Crystal  Space group  System  Theory  Remark  Result  expt.
K6Ti2O7  P21/c  (11-1) slab  r2SCAN meta-GGA  -  E_surf 0.48 J/m2  -
InNbS2  P-6m2  -  r2SCAN meta-GGA  -  cell volume per atom 20.8 A^3/atom  -
Li2SiS3  Cmc21  -  derived from AMSET without the carriers' screening of phonons (r2SCAN's bands fitted to HSE06's, with spin-orbit coupling), and from the phonons' Boltzmann equation (r2SCAN+rVV10)  -  peak p-type ZT at 600 K with the lattice thermal conductivity scaled from 300 K 0.13  -
Ca2AsBr  R-3m  -  r2SCAN+rVV10  -  lattice thermal conductivity along the a axis at 300 K from the Boltzmann transport equation with r2SCAN 2.32 W/(m K); phonon thermal conductivity along b at 300 K from r²SCAN Boltzmann transport calculations 2.32 W/(m K); κ_ph ∥ c (300 K, BTE, r2SCAN) 1.58 W/(m K); phonon MFP at 50% of cumulative κ_L at 300 K from the Boltzmann transport equation with r2SCAN 7.6 nm; mean κ_lat at 300 K with no phonon–isotope scattering (r2SCAN phonon BTE) 2.09 W/(m K); r2SCAN BTE 4ph share of heat-carrying phonon scattering at T = 300 K 19.6 %  -
NiAl2  Fm-3m  spin-orbit: if heavy  anisotropic Eliashberg theory in r2SCAN  -  superconducting transition temperature from anisotropic Eliashberg theory in r2SCAN, including any correction for spin-orbit coupling 0.0 K  -
Ba2CuScO4  P4/mmm  temperature: 300, carriers: holes, doping: 19  r2SCAN+U  -  polar phonon effective energy ħω_eff 47 meV; input longitudinal modulus for the AMSET calculation 147 GPa  -
Sc5Ge2Te2  Cmce  -  GGA-PBEsol  -  mass density 5.48 g/cm³; E_hull (compound itself excluded from the hull) -5 meV per atom; N(E_F) 0.87 per eV per atom  -
Cd2Sn2Sb3P  C2  -  r2SCAN+rVV10  -  shear modulus 22 GPa; tensile modulus 58 GPa  -
NdRhGe3  I4mm  -  anisotropic Eliashberg theory in r2SCAN  -  anisotropic Eliashberg T_c (r2SCAN) 0.4 K  -
MnCuSb2  P-3m1  -  r2SCAN meta-GGA  -  total magnetic moment per atom 0.00 Bohr magnetons per atom  -
magnesiochromite (magnesium chromite)  -  -  r2SCAN+U+rVV10  -  theoretical smallest valence-to-conduction band separation at the same k-point 3.24 eV  MgCr2O4 (Fd-3m): band gap = 2.98 eV (nanostructure)
ZnGaSnSb3  Imm2  -  r2SCAN meta-GGA  -  mean absorption cross section per unit volume of a small sphere in water at wavelengths from 400 to 700 nm 7.5 μm² per μm³  -
Ti4O3N  Pm-3m  -  r2SCAN meta-GGA  -  cell volume per atom 9.7 A^3/atom  -
defect chalcopyrite HgIn2Te4  I-4  -  HSE06 hybrid DFT  -  assured electron density-of-states effective mass (HSE06) 0.11 mₑ  -
quadruple perovskite TmCu3Mn4O12  Im-3  -  r2SCAN meta-GGA  -  mass density 6.82 g/cm³; E_hull (compound itself excluded from the hull) 10 meV per atom; N(E_F) 0.20 per eV per atom  -
Cu2BeSnSe4  I-4  -  HSE06 hybrid DFT  -  theoretical E_gap 1.30 eV  -
Sr2CuGa3  Fmmm  (102) slab  r2SCAN meta-GGA  -  workfunction 3.31 eV  -
Hf5CuSb3  P63/mcm  -  the bands' velocities (r2SCAN, with PBEsol's spin-orbit correction)  -  ħω_p (r2SCAN, incl. any SOC correction) 2.83 eV  -
LaZnSbO  P4/nmm  -  r2SCAN meta-GGA  -  lattice thermal conductivity along the a axis at 300 K from the Boltzmann transport equation with r2SCAN 4.80 W/(m K); phonon thermal conductivity along b at 300 K from r²SCAN Boltzmann transport calculations 4.80 W/(m K); κ_ph ∥ c (300 K, BTE, r2SCAN) 1.44 W/(m K); phonon MFP at 50% of cumulative κ_L at 300 K from the Boltzmann transport equation with r2SCAN 15.1 nm; mean κ_lat at 300 K with no phonon–isotope scattering (r2SCAN phonon BTE) 3.70 W/(m K); r2SCAN BTE 4ph share of heat-carrying phonon scattering at T = 300 K 12.5 %  -
HfTi2C3  P-3m1  spin-orbit: if heavy  Ziman's formula (on r2SCAN's electron-phonon coupling, with PBEsol's spin-orbit correction)  -  (1/ρ)(dρ/dT) of the phonon-limited resistivity at 300 K in r2SCAN with any SOC correction 0.529 % per K  -
C14 WBe2  P63/mmc  -  G₀W₀@r2SCAN  -  G0W0 quasiparticle lifetime of electrons 2 eV above the Fermi level 16.4 fs; mean free path for inelastic scattering of 2 eV electrons at the G0W0 level 10.1 nm; mean free path for inelastic scattering of 5 eV electrons at the G0W0 level 1.5 nm; hot-hole lifetime at 2 eV (G0W0) 11.1 fs; inelastic mean free path (IMFP) of 2 eV holes from G₀W₀ 3.1 nm  -
HfOs  Pm-3m  -  r2SCAN meta-GGA  -  shear modulus 131 GPa; tensile modulus 332 GPa  -
Hf3ZrO8  I-42m  -  r2SCAN meta-GGA  -  lattice thermal conductivity along the a axis at 300 K from the Boltzmann transport equation with r2SCAN 3.26 W/(m K); phonon thermal conductivity along b at 300 K from r²SCAN Boltzmann transport calculations 3.26 W/(m K); κ_ph ∥ c (300 K, BTE, r2SCAN) 2.92 W/(m K); phonon MFP at 50% of cumulative κ_L at 300 K from the Boltzmann transport equation with r2SCAN 1.3 nm; mean κ_lat at 300 K with no phonon–isotope scattering (r2SCAN phonon BTE) 3.15 W/(m K); r2SCAN BTE 4ph share of heat-carrying phonon scattering at T = 300 K 16.1 %  -
La2CuInSe5  Pnma  -  r2SCAN meta-GGA  -  LTC in the direction of easiest heat flow at 300 K from the phonon Boltzmann equation at the r2SCAN level 1.37 W/(m K)  -
magnesium chromate  Cmcm  -  r2SCAN meta-GGA  -  lattice thermal conductivity along the a axis at 300 K from the Boltzmann transport equation with r2SCAN 13.33 W/(m K); phonon thermal conductivity along b at 300 K from r²SCAN Boltzmann transport calculations 8.29 W/(m K); κ_ph ∥ c (300 K, BTE, r2SCAN) 7.34 W/(m K); phonon MFP at 50% of cumulative κ_L at 300 K from the Boltzmann transport equation with r2SCAN 23.0 nm; mean κ_lat at 300 K with no phonon–isotope scattering (r2SCAN phonon BTE) 9.75 W/(m K); r2SCAN BTE 4ph share of heat-carrying phonon scattering at T = 300 K 8.3 %  -
indium monotelluride  P63/mmc  temperature: 300, mass of: In, mass: 69.7  Boltzmann equation in r2SCAN+rVV10, with In's mass set to 69.7  -  directionally averaged κ_L at 300 K from the r2SCAN phonon BTE with one element's mass altered 6.34 W/(m K); lattice thermal conductivity along the most conductive direction at 300 K (BTE, r2SCAN, atomic mass of one element changed) 8.83 W/(m K); lattice thermal conductivity along the least conductive direction at 300 K (BTE, r2SCAN, one element's atomic mass modified) 1.37 W/(m K); ratio of maximum to minimum directional lattice thermal conductivity at 300 K from the Boltzmann transport equation with r2SCAN and an altered atomic mass for one element 6.43; orientationally averaged lattice thermal conductivity κ_l at 300 K with monoisotopic elements and mass substitution on one species (Peierls–Boltzmann equation, r2SCAN) 6.49 W/(m K); average phonon linewidth-to-frequency ratio at 300 K from the r2SCAN Boltzmann transport equation with the mass of one element modified 0.85 %  -
ordered Cd0.25Zn0.75O  P-43m  -  strained cells' levels (r2SCAN, without spin-orbit coupling)  -  electron deformation potential 2.9 eV  -
perovskite barium hafnium sulfide  -  -  r2SCAN+rVV10  -  lattice thermal conductivity along the a axis at 300 K from the Boltzmann transport equation with r2SCAN 1.94 W/(m K); phonon thermal conductivity along b at 300 K from r²SCAN Boltzmann transport calculations 1.95 W/(m K); κ_ph ∥ c (300 K, BTE, r2SCAN) 1.72 W/(m K); phonon MFP at 50% of cumulative κ_L at 300 K from the Boltzmann transport equation with r2SCAN 8.1 nm; mean κ_lat at 300 K with no phonon–isotope scattering (r2SCAN phonon BTE) 1.89 W/(m K); r2SCAN BTE 4ph share of heat-carrying phonon scattering at T = 300 K 8.5 %  -
GaSiO3  C2/c  -  r2SCANh  -  cell volume per atom 15.0 A^3/atom  -
Sc5O6  C2/m  -  anisotropic Eliashberg theory in r2SCAN  -  anisotropic Eliashberg T_c (r2SCAN) 6.1 K  -
ordered ZnSn0.5Si0.5As2  I-4  -  r2SCANh  without LO-TO splitting  top zone-centre optical mode 385 cm-1  -
CsSbO3  Fd-3m  -  r2SCAN+rVV10  -  total magnetic moment per atom 0.00 Bohr magnetons per atom  -